Formula & Symmetry & experiment & Theory & Cell volume per atom [Å3/atom] \\
\hline
Zr2PdGe2 (zirconium palladium germanide) & P4/mbm, no. 127 & - & r2SCAN+D3(BJ)-ATM & 18 \\
ordered Ta0.5Nb0.5Se4 & P422, no. 89 & - & MACE-MPA-0 (machine-learned potential) & 23 \\
Mg2GePbP4 & I-4, no. 82 & - & DFT (r2SCAN) & 24 \\
SbAsN2O2 & P1, no. 1 & - & DFT (r2SCAN) & 17 \\
Pt3B2 & R-3c & - & hybrid DFT (HSE06) & 12 \\
ordered W2.5Mo0.5Al & P-4m2, no. 115 & - & DFT (PBEsol) & 15 \\
MnCoSi2 (manganese cobalt silicide) & C2/m, no. 12 & - & DFT (r2SCAN) & 10 \\
Y3Te2S2 & C2/m, no. 12 & - & r2SCAN+rVV10 & 28 \\
YCaAsS & R3m, no. 160 & - & DFT (r2SCAN) & 24 \\
VO (vanadium oxide) & P4/nmm, no. 129 & VO (Fm-3m): volume = 8.74 Å³/atom (diffraction) & DFT (r2SCAN) & 9 \\
CaSnP2O8 & C2/m & - & r2SCAN+rVV10 & 12 \\
LaScLu2S6 (lanthanum scandium lutetium sulfide) & Pmn21, no. 31 & - & DFT (PBEsol) & 22 \\